First-principles data

zinc orthosilicate (I4̄2m) / GGA-PBEsol / single-crystal elastic constant C13: 96.65 GPa / single-crystal elastic constant C33: 128.8 GPa / single-crystal elastic constant C44: 54.08 GPa / ν_H: 0.352 / polycrystalline P-wave velocity: 5.998 km/s / isotropic aggregate V_S: 2.866 km/s
silicon monophosphide (P3̄m1), +1% biaxial strain parallel to (0001) / r2SCAN+D3(BJ) / lattice constant a: 3.555 Å / c-axis length: 7.542 Å / density ρ: 2.376 g/cm^3 / mean NN distance: 2.268 Å / d_min(P–first shell): 2.268 Å / maximum first-shell P–neighbour separation r_max: 2.268 Å; vs experiment: unstrained SiP (Cmc21): density 2.4 g/cm³ (powder)
CaIrGe₂ (R3̄m) / RPA@r2SCAN (remark: doubtful: it includes the strain energy of another functional's geometry) / heat of formation: -0.45 eV per atom
Ta₂Mn₃Si (R3̄m) / r²SCAN / DOS within ~0.2 eV of E_F: 0.734 states/eV per atom / DOS spin polarization near E_F: 10.06 % / largest on-site spin moment: 1.782 Bohr magnetons
Pt5GaP (P4/mmm), -4.5% uniaxial strain along [110] / SevenNet-l3i5 (machine-learned potential) / strain-induced change in total energy: 23.50 meV atom⁻¹ / stress along the uniaxial loading direction (positive for tension): -12.03 GPa
GaAg3 (Pm-3m) / rSCAN (remark: doubtful) / average electron speed at the Fermi level: 11.94 10⁵ m/s
RhCu (R3̄m), at the lattice parameters of PtCu / r²SCAN (remark: doubtful: the cells may be in different spin or electronic states, so their differences needn't come from the stated change) / DOS within ~0.2 eV of E_F: 1.101 states/eV per atom / average electron speed at the Fermi level: 3.892 10⁵ m/s / direction-averaged ω_p: 6.687 eV / ħω_p,ab: 7.229 eV / bare c-axis plasma frequency ω_p,c: 5.442 eV / direction-averaged ρλ: 6.026 10⁻¹⁶ Ω m²
TaPb₂CGe₂ (I4̄m2) / HSE / heat of formation: 1.06 eV per atom
AuZn₅ (P6̄2m), (0001) biaxial strain, ε_∥ = -1.5%, ε_⊥ = 0 / GGA-PBEsol / DOS within ~0.2 eV of E_F: 0.184 states/eV per atom / strain-induced change in total energy: 5.733 meV atom⁻¹ / mean biaxial stress (tension positive): -4.371 GPa
CaMgGe₂Al (I4̄m2) / r²SCAN / theoretical VBM–CBM gap: 0.00 eV
MgHg₂SSe₂ (P3m1) / MVS (remark: doubtful: so small a gap may close between the k-points) / theoretical VBM–CBM gap: 0.08 eV
Cs₂RbRhF₆ (R3̄) / GGA-PBEsol / single-crystal elastic constant C44: 19.59 GPa / maximum phonon frequency at Γ (simulation cell): 532.0 cm^-1 / energy relative to the composition-weighted average of Cs₃RhF₆ and Rb₃RhF₆ in their R3̄ forms: -19.46 meV atom⁻¹ / ν_H: 0.396 / polycrystalline P-wave velocity: 3.137 km/s / isotropic aggregate V_S: 1.300 km/s
ordered Cd₀.₂₅Zn₀.₇₅O (R3m), -2.4% biaxial strain parallel to (112̄0) / GGA-PBEsol (remark: doubtful: the gap is so narrow that the bands may be crossed or inverted) / theoretical lowest direct bandgap: 0.109 eV; vs experiment: Cd0.25Zn0.75O (alloy, P63mc): band gap 2.46 eV (film, near-band-edge luminescence)
AgSnGaF₆ (P3), -1.5% biaxial strain parallel to (0001) / PBEsol+D3(BJ) (remark: doubtful: this method may have relaxed the cell to another structure than the given one) / strain-induced change in total energy: 1.809 meV atom⁻¹ / mean biaxial stress (tension positive): -1.609 GPa
Rb4LiI5 (R-3m) / HSE / theoretical lowest direct bandgap: 4.645 eV
V₃PtN (Pm3̄m) / r²SCAN / lattice constant a: 3.915 Å / density ρ: 10.02 g/cm^3 / mean NN distance: 2.120 Å